1. TiNiSi2 (P4/mmm): GGA-PBEsol average volume per atom 12 Å³/atom
2. CuNiF4 (Cmmm), +3% uniaxial strain along [100]: GGA-PBE (remark: doubtful) DOS near EF (about ±0.2 eV) 0.632 states/eV per atom, electron spin polarization in an energy window around EF 94.25 %, maximum local spin moment 1.567 μB, E_strained − E_unstrained 5.461 meV/atom, uniaxial stress (tension positive) 4.392 GPa
3. SnSiGe2 (R3m), -0.8% uniaxial deformation along [0001]: GGA-PBE lattice parameter a 4.178 Å, lattice parameter c 20.37 Å, density ρ 4.724 g/cc, mean nearest-neighbour distance 2.484 Å, shortest bond length from Ge to its first coordination sphere 2.405 Å, maximum distance from Ge to its first-shell neighbors 2.674 Å
4. RbLi6BiO6 (R-3m): revPBE+D3(BJ) (remark: doubtful: it includes the strain energy of another functional's geometry) formation energy per atom -1.8 eV atom⁻¹
5. Dy5Ni2Cd4 (Pbam): GGA-PBE formation energy per atom -0.4 eV atom⁻¹
6. HfSeTe, 2D sheet: r2SCAN meta-GGA E_vac − E_VBM 5.0 eV
7. TlCl (Pm-3m): GGA-PBEsol Hill-averaged shear modulus GH 11.86 GPa, Hill-averaged Young's modulus 31.49 GPa, C11 48.25 GPa, C12 21.50 GPa, C44 10.95 GPa [experimental value: shear modulus = 9.3 GPa, Young's modulus = 24 GPa, C11 = 40.1 GPa (single crystal), C12 = 15.3 GPa (single crystal), C44 = 7.6 GPa (single crystal)]
8. Ni6GeSi (P4/mmm), biaxially strained by +2% in the (001) plane: GGA-PBEsol average volume per atom 11 Å³/atom
9. Ga2InAl2N5 (R3m): GGA-PBEsol average volume per atom 10 Å³/atom
10. Ba3ZrTi2O9 (Cmm2), biaxially strained by +1.6% in the (100) plane: r2SCAN meta-GGA electron band mass 0.71 m_0
11. NiCu2Zn (P4/mmm), biaxially strained by -1.6% in the (001) plane: GGA-PBEsol lattice parameter a 3.484 Å, lattice parameter c 3.714 Å, density ρ 9.248 g/cc, mean nearest-neighbour distance 2.464 Å, shortest bond length from Ni to its first coordination sphere 2.464 Å, maximum distance from Ni to its first-shell neighbors 2.546 Å [experimental value: unstrained NiCu2Zn (P4/mmm): a = 3.635, c = 3.635 Å (diffraction)]
12. TiGeSi (Fdd2), biaxially strained by -0.8% in the (001) plane: GGA-PBEsol lattice parameter a 4.844 Å, unit cell dimension b 8.561 Å, lattice parameter c 8.368 Å, density ρ 5.688 g/cc, mean nearest-neighbour distance 2.553 Å, shortest bond length from Ge to its first coordination sphere 2.555 Å
13. H2CdGeO4 (Pm): GW (G0W0@PBE) calculated minimum vertical band gap 3.221 eV
14. Sr2H3I (P-3m1), +2% uniaxial deformation along [1-100]: GGA-PBE mean strain normal to the load axis -0.523 %
15. zincblende AlAs (F-43m), -3% uniaxial deformation along [111]: GGA-PBEsol (remark: without LO-TO splitting) maximum zone-center phonon frequency (no LO-TO splitting) 365 1/cm [experimental value: unstrained AlAs (zinc blende, F-43m): highest zone-centre phonon = 363 cm⁻¹ (Raman)]
16. NaBiZr2O6 (P4mm): GGA-PBE mean nearest-neighbour distance 2.116 Å, lattice parameter a 5.857 Å, lattice parameter c 4.301 Å, mean distance between the Zr site and its first-shell neighbors 1.952 Å